According to WC, cubic LaInF6 (space group Fm-3m, No. 225) has an elastic constant C44 of 8.27 GPa and a Poisson's ratio (Hill average) of 0.344.

As measured, GaN (P63mc) has a volume of 11.52 Å³/atom (diffraction). At the MACE-MPA-0 (machine-learned potential) level, GaN (space group P63/mmc) shows a volume of 9.7 Å³ per atom.

At the GGA-PBEsol level, Ag3Cu2 (space group C2/m) shows an energy of formation of 0.10 eV per atom.

According to rVV10, trigonal Sr2SeI2 (space group P-3m1, No. 164) has a bulk modulus of 21 GPa.

At the HISS level, hexagonal MnSn (space group P6/mmm, No. 191) (remark: doubtful) shows a lowest optical phonon at the zone centre (negative if imaginary) of 59.94 cm⁻¹.

At the LAK level, monoclinic Ga3AlSb2As2 (space group Pm, No. 6) shows a calculated band gap of 0.74 eV.

In experiments on ZnO (hexagonal, P63mc), the band gap is 3.3 eV. At the rMGGAC level, rock-salt ZnO (space group Fm-3m) shows a calculated smallest direct gap of 3.041 eV.

Experimentally, Bi (R-3m) has a volume of 35.07 Å³/atom (78 K, diffraction). At the GAM level, bismuth-IV shows a volume of 33.6 Å³ per atom.

At the r²SCAN level, tetragonal Ga5P2As3 (space group I-4m2, No. 119) shows a bulk modulus of 79 GPa.

At the PET-MAD-S 1.6 (machine-learned potential) level, tetragonal MgCd2Be2Te5 (space group I-4m2, No. 119) (remark: without LO-TO splitting) shows a top optical phonon of 451 cm⁻¹.

At the HSE06 level, MgAs2 (space group I4122) shows a calculated smallest direct gap of 1.509 eV.

According to PET-OMAD-S (machine-learned potential), delafossite silver aluminum oxide (space group R-3m, No. 166) has an elastic constant C44 of 20.37 GPa and a Poisson's ratio (Hill average) of 0.330.

At the GGA-PBEsol level, tetragonal PtLi2Cu4 (space group I4/mmm, No. 139) shows an elastic constant C33 of 149.1 GPa, an elastic constant C44 of 62.21 GPa, a Poisson's ratio (Hill average) of 0.332, a longitudinal speed of sound in a polycrystal of 4.419 km/s, a transverse speed of sound in a polycrystal of 2.215 km/s and an elastic Debye temperature of 311.8 K.

According to r²SCAN, rhombohedral Cs2TaNbO6 (space group R3m, No. 160) has an energy of formation of -2.64 eV per atom.

At the GGA-PBEsol level, Na2Be2SbAs (space group P-3m1) (2 + 2 superlattice) shows a hole mass (harmonic mean over directions) of 0.307 m_e, a shear modulus (Hill average) of 29.15 GPa, a Young's modulus (Hill average) of 70.52 GPa, a Poisson's ratio (Hill average) of 0.210, a longitudinal speed of sound in a polycrystal of 4.762 km/s and a transverse speed of sound in a polycrystal of 2.886 km/s.

At the HSE06 level, trigonal ZnLaPt2Al2 (space group P-3m1, No. 164) (in the unit cell of MgLaPt2Al2) (remark: without LO-TO splitting) shows a top optical phonon of 284 cm⁻¹.

According to GGA-PBEsol, rhombohedral CaS (calcium sulphide) (space group R3m, No. 160) has a lowest optical phonon at the zone centre (negative if imaginary) of 146.4 cm⁻¹, a mean lattice thermal conductivity at 300 K of 9.851 W/(m K), a lattice thermal conductivity across the c axis at 300 K of 10.17 W/(m K), a lattice thermal conductivity along the c axis at 300 K of 9.204 W/(m K) and a mean lattice thermal conductivity at 300 K with a single isotope of each element of 10.20 W/(m K).

According to GGA-PBEsol, hexagonal CuInSn (space group P63mc, No. 186) has a resistivity at 300 K of 12.1 μΩ cm.

According to HSE06, monoclinic In6Al2Sb5As3 (space group Cm, No. 8) has a calculated band gap of 0.53 eV.

At the HSE06 level, tetragonal TaZnAl2 (space group I-4m2, No. 119) (in the unit cell of WZnAl2) shows a calculated band gap of 0.00 eV.

At the r²SCAN level, cubic CsLiSO4 (caesium lithium sulphate) (space group F-43m, No. 216) shows a mean electron mass of 0.60 electron masses.

At the GGA-PBEsol level, tetragonal KLiO (space group P4/nmm, No. 129) shows a lowest optical phonon at the zone centre (negative if imaginary) of 124.9 cm⁻¹, a mean electronic relative permittivity of 3.214, a long-wavelength refractive index (mean over directions) of 1.793 and a birefringence (extraordinary less ordinary index) of 0.021.

At the GGA-PBEsol level, orthorhombic CaZr2TeO8 (space group Cmmm, No. 65) shows a transverse speed of sound in a polycrystal of 3.959 km/s and an elastic Debye temperature of 563.7 K.

In experiments on KAlO2 (Pbca), the formation enthalpy is -1141 kJ/mol (298 K). At the optPBE-vdW level, orthorhombic KAlO2 (potassium aluminate) (space group Pna21, No. 33) shows an energy of formation of -2.82 eV per atom.